DFT results

Calculations on Si$_{Sn}$ (next to 4 Ge) in SnGe in R$\bar{3}$m, no. 166 (sublattice concentration 1/16) with r2SCAN+rVV10 yield an energy of substitution of 0.29 eV.
Calculations on Mo$_{12}$Rh$_3$Pb in Fm$\bar{3}$, no. 202 with GGA-PBEsol yield a theoretical E$_{gap}$ of 0.00 eV.
Calculations on CsCl-type iron monoaluminide with GGA-PBEsol yield a mean density of states in a window of roughly ±0.4 eV centred on E$_F$ of 1.161 states/eV per atom, a degree of spin polarisation around E$_F$ of -57.83 % and a largest atomic spin magnetic moment of 0.706 μ_B. Measurements on it find an ordered moment of 0 μB (for Fe).
Calculations on Ca2CoC in I-42d with r2SCAN meta-GGA yield a lattice parameter along the a axis of 9.902 Å and a lattice parameter c of 3.585 Å.
With GGA-PBEsol, we obtain for Ba2CaMgPt4Ga4 in C2/m a ΔH$_f$ of -0.77 eV per atom.
With HSEsol, we obtain for the (001) facet of Cs$_2$Hg$_3$Ge$_2$S$_8$ in P$\bar{1}$, no. 2 (film 8.5 angstroms in thickness) a theoretical minimum direct band gap of 3.008 eV.
With GGA-PBEsol, we obtain for RhTaO$_4$ in P2/c, no. 13 a ΔH$_f$ of -1.97 eV per atom.
With GGA-PBEsol, we obtain for a neutral Mg vacancy in Mg2YCu9 in C2/m (36-atom cell) a mean density of states in a window of roughly ±0.4 eV centred on E$_F$ of 0.424 states/eV per atom.
With r2SCAN meta-GGA, we obtain for Ga7N3Sb2As2 in P1 a mixing enthalpy with respect to R3 Ga$_7$N$_3$As$_4$ and R3 Ga$_7$N$_3$Sb$_4$ of 19.42 meV per atom.
With GGA-PBEsol, we obtain for lithium phosphate (Li$_3$PO$_4$) in I$\bar{4}$2m, no. 121 a lattice parameter along the a axis of 4.328 Å, a lattice parameter c of 8.222 Å, a ρ$_{calc}$ of 2.497 g/cm3, an average nearest-neighbor distance ⟨d$_{NN}$⟩ of 1.706 Å and a mean O NN distance of 1.555 Å. As measured, Li3PO4 (lithiophosphate) has a density of 2.46 g/cm³.
Calculations on the (110) facet of Ca$_2$AgIn in Fm$\bar{3}$m, no. 225 (film 7.9 angstroms in thickness) with GGA-PBEsol yield a surface energy σ of 0.73 J m-2.
Calculations on the (010) surface of TaNbMo2 in Cmm2 (4.6 Å film) with rev-vdW-DF2 yield a mean density of states in a window of roughly ±0.2 eV centred on E$_F$ of 1.209 states/eV per atom.